Simulation summary

r2SCAN predicts that rhombohedral BaSnO₃ (R-3m, No. 166) has a bulk modulus B of 106 GPa. In the lab, BaSnO3 (Pm-3m) shows a bulk modulus of 145.8 GPa (polycrystal, 95% dense, ultrasonic pulse-echo).

HSEsol gives rock-salt InAs (Fm-3m, No. 225) (on the lattice of InP) a bulk modulus B of 125 GPa. As measured, InAs (rock-salt, Fm-3m) has a bulk modulus of 40.6 GPa (high-pressure phase, extrapolated to zero pressure, EDXD).

PET-OMat-S (machine-learned potential) predicts that rhombohedral MnPd₂Al₄ (R-3m, No. 166) has a bulk modulus B of 121 GPa.

SevenNet-0 (machine-learned potential) predicts that tetragonal ScPd₈ (I4/mmm, No. 139) has a bulk modulus B of 149 GPa.

MACE-MPA-0 (machine-learned potential) predicts that monoclinic HfPdAu₆ (C2, No. 5) has a bulk modulus B of 146 GPa.

LDA gives hexagonal BiTeF (P6₃mc, No. 186) a bulk modulus B of 38 GPa.

SevenNet-0 (machine-learned potential) predicts that monoclinic Sn₅Pb₄Si (Cm, No. 8) has a bulk modulus B of 33 GPa.

PET-OMat-S (machine-learned potential) predicts that triclinic Ca₈Sn₃GeP₈ (P1, No. 1) has a bulk modulus B of 39 GPa.